Computed values

formula; space group; system; functional; remark; result; experiment
MnO; P42/mmc; -; SevenNet-0 (machine-learned potential); not the ground state; lowest q = 0 optical phonon frequency ν_opt (minus sign if imaginary) 92.44 cm-1; -
TaNbCo4; R-3m; +3% biaxial strain in the (0001) plane; MACE-MPA-0 (machine-learned potential); -; "strain energy per atom 22.62 meV/atom; average in-plane stress (σ_xx + σ_yy)/2 (tensile > 0) 9.214 GPa"; -
TaPb2LaO6; No. 12; -; mBJ; -; m_e* 0.45 m_0; -
BiSbSeTe2; No. 6; -; GLLB-SC; -; theoretical band gap E_g 0.30 eV; -
ZnCdS2; No. 8; +0.5% uniaxial strain along [001]; Stillinger-Weber (force field); -; volume 22.2 Å3/atom; -
RhHfGe; No. 189; -1% uniaxial strain along [0001]; r²SCAN; -; theoretical band gap E_g 0.00 eV; -
RbAuSe; Cmcm; -; PBEsol; doubtful: it relaxed to a cell whose proportions differ from the given one's by over 8%; volume 30.9 Å3/atom; volume 31.76 Å³/atom (diffraction)
Ta2O5; C2/m; -; HSE06; -; theoretical band gap E_g 4.60 eV; Ta2O5 (phase not stated): band gap 4.2 eV (300 K)
CoNaO2; No. 59; +2% uniaxial strain along [001]; PBE; -; "a 2.836 Å; length of lattice vector b 4.782 Å; cell length c 6.355 Å; ρ_calc 4.389 g cm⁻³; ⟨d_NN⟩ 2.006 Å; minimum first-shell coordination distance d_min of Co 1.887 Å"; -
BaB2S4; No. 9; -; PBEsol; -; volume 20.7 Å3/atom; volume 20.99 Å³/atom (diffraction)
Cd4PTe2Br; No. 25; +0.8% uniaxial strain along [100]; PBE; -; "strain energy per atom 0.279 meV/atom; axial stress under uniaxial loading (tensile positive) 0.341 GPa"; -
SnMnSe3; No. 146; no spin; PBE; -; volume 22.5 Å3/atom; -
AlIn3PAs3; No. 156; -; PET-MAD-S 1.6 (machine-learned potential); -; volume 26.3 Å3/atom; -
InNbLaC; No. 186; -; PBE; -; density of states N(E) averaged over approximately E_F ± 0.2 eV 0.744 states/eV per atom; -
Bi2Ba2Te5; No. 164; -; r2SCAN+rVV10; -; volume 38.9 Å3/atom; -
TiTaN2; No. 44; +3% biaxial strain in the (010) plane; SCAN; -; theoretical band gap E_g 0.00 eV; -